ordered PbZr0.5Ti0.5O3 in P4/mmm, #123 by GGA-PBE => lattice constant a 4.101 Å, lattice constant c 8.115 Å, density 7.903 g/cm³, mean distance to the nearest neighbour 2.163 Å
rutile O2Ti in P42/mnm, #136, -3% biaxial strain in the (110) plane by LDA => lattice constant a 4.513 Å, lattice constant c 2.835 Å, density 4.597 g/cm³, mean distance to the nearest neighbour 1.894 Å, shortest distance from O to its first shell of neighbours 1.880 Å, longest distance from O to its first shell of neighbours 1.964 Å [lab value: unstrained O2Ti (rutile, P42/mnm): a = 4.594, c = 2.959 Å, density 4.2 g/cm³]
CIn2Mn6N in P4/mmm, #123, -1% biaxial strain in the (001) plane by GGA-PBEsol => lattice constant a 3.801 Å, lattice constant c 7.727 Å, density 8.706 g/cm³, mean distance to the nearest neighbour 2.059 Å, shortest distance from C to its first shell of neighbours 1.901 Å, longest distance from C to its first shell of neighbours 1.957 Å
perovskite BaZrS3 in Pnma by GGA-PBE => lattice constant a 7.168 Å, lattice constant b 10.04 Å, lattice constant c 7.027 Å, density 4.268 g/cm³, mean distance to the nearest neighbour 2.677 Å, shortest distance from Ba to its first shell of neighbours 3.160 Å [lab value: a = 7.076, b = 9.991, c = 7.027 Å (single crystal, 296 K, single-crystal X-ray diffraction, on the paper's own axes)]